1. ZnBe4SSe4 (I-4m2, #119): DFT-PBEsol harmonic mean of the directional hole effective masses 0.412 m_0, G_Hill 48.26 GPa, polycrystalline Young's modulus (Hill) 120.4 GPa, stiffness matrix element C11 151.5 GPa, stiffness matrix element C12 28.57 GPa
2. V4Ni (C2/m, #12), +1.5% (001) biaxial strain: MEAM (force field) total energy per atom referenced to zero strain 5.470 meV/atom, avg. in-plane stress (+ = tension) 4.445 GPa
3. TiRu2RhAl2 (Cmmm, #65), +1.2% axial strain in the [010] direction: DFT-HSE06 (remark: without LO-TO splitting) highest optical phonon frequency at Γ 339 cm-1
4. RbTaF3 (Pm-3m, #221): DFT-r2SCAN (remark: doubtful: the cells may be in different spin or electronic states, so their differences needn't come from the stated change) V/N 16.0 Å³ per atom
5. SrSn4Se5 (Immm, #71), -1% axial strain in the [010] direction: PET-OMAD-S (machine-learned potential) V/N 26.9 Å³ per atom
6. Zr2TiAu (P42/mmc): PET-MAD-S 1.6 (machine-learned potential) V/N 19.6 Å³ per atom
7. TiAgIn (P6_3/mmc, #194): PBEsol+SOC electronic density of states near the Fermi level (within about 0.2 eV) 0.977 states/eV per atom
8. Mn2Co3Ga (Cmmm, #65): PET-OMat-S (machine-learned potential) lowest zone-centre optic mode frequency (negative when imaginary) 111.5 cm-1
9. InSb (I4/m): DFT-r2SCAN V/N 28.1 Å³ per atom; vs observed: InSb (F-43m): volume = 33.98 Å³/atom (diffraction)
10. In5Zn (Cmmm, #65): DFT-r2SCAN V/N 24.5 Å³ per atom
11. Mn6SSe2Te3 (Pm, #6): PBEsol+SOC (remark: not the ground state) net spin moment 2.47 μB per atom
12. Cs2AgBiCl6 double perovskite, -1.6% (001) biaxial strain: mBEEF total energy per atom referenced to zero strain 2.093 meV/atom, avg. in-plane stress (+ = tension) -0.610 GPa
13. Co2AlGe2 (P-3m1, #164), +2% (0001) biaxial strain: vdW-DF2 V/N 15.3 Å³ per atom
14. La3AuGa2 (P4/mmm), -1.5% biaxial strain in the (001) plane: r2SCAN+rVV10 V/N 26.2 Å³ per atom
15. HfTaNbCu (F-43m, #216): HSEsol+SOC calculated band gap 0.00 eV
16. SrAu2GeS2Se2 (C2, #5): DFT-HSE06 electron band mass 0.33 m_0